Computed values

At the PBE+D3 level, CdSb-type zinc monoantimonide shows a lattice constant a of 6.173 Å, a lattice constant b of 7.686 Å and a lattice constant c of 8.062 Å. In experiments on ZnSb (Pbca), a = 6.162 Å (orthorhombic ZnSb, single crystal, 9 K, single-crystal XRD, on the paper's own axes).
At the LAK level, gamma-cuprous iodide (F$\bar{4}$3m) shows a lattice constant a of 6.165 Å. Experiment gives it a = 6.054 Å (zincblende).
At the optB88-vdW level, tetragonal trinickel phosphide shows a lattice constant a of 8.984 Å and a lattice constant c of 4.378 Å. When it is measured, a = 8.951, c = 4.386 Å (schreibersite-type tetragonal, single crystal, 298 K, single-crystal X-ray diffraction).
At the revPBE+D3 level, chalcopyrite copper aluminium diselenide shows a lattice constant a of 5.541 Å and a lattice constant c of 10.945 Å. Experimentally, it has a = 5.617, c = 10.92 Å (chalcopyrite, 298 K).
At the DFT-PBEsol level, CrF$_{2}$ (chromium difluoride) (P2$_{1}$/c) shows a lattice constant a of 3.636 Å, a lattice constant b of 4.585 Å, a lattice constant c of 5.436 Å and a cell angle β of 120.57 degrees. As measured, it has a = 3.505 Å (diffraction cell quoted from ICSD 31827, on the paper's own axes).
At the DFT-r2SCAN level, antifluorite disodium oxide shows a lattice constant a of 5.524 Å. As measured, Na2O (Fm-3m) has a = 5.55 Å (295 K).
At the RPBE level, Y$_{3}$Sc$_{2}$Al$_{3}$O$_{12}$ (yttrium scandium aluminum garnet) (Ia$\bar{3}$d) shows a lattice constant a of 12.529 Å. Measurements on it find a = 12.271 Å (diffraction).
At the DFT-HSE06 level, In1 K1 S2 (C2/c) shows a lattice constant a of 11.115 Å, a lattice constant b of 11.113 Å, a lattice constant c of 15.144 Å and a cell angle β of 100.92 degrees.
According to DFT-r2SCAN, Ge3 Ta5 (I4/mcm) has a lattice constant a of 6.627 Å and a lattice constant c of 12.023 Å. Experiment gives it a = 6.599, c = 12.01 Å (α).
At the PBE+D3 level, HoB$_{2}$ (holmium diboride) (P6/mmm) shows a lattice constant a of 3.252 Å and a lattice constant c of 3.804 Å. Experiment gives HoB2 (P6/mmm) a = 3.273 Å (AlB2 type).
According to vdW-DF-cx, K1 S8 Sb5 (Pc) has a lattice constant a of 8.148 Å, a lattice constant b of 19.316 Å, a lattice constant c of 11.873 Å and a cell angle β of 131.40 degrees.
At the vdW-DF3-opt2 level, Tb$_{3}$Fe$_{5}$O$_{12}$ (terbium iron garnet) (Ia$\bar{3}$d) shows a lattice constant a of 12.336 Å. As measured, it has a = 12.436 Å (garnet, 298 K).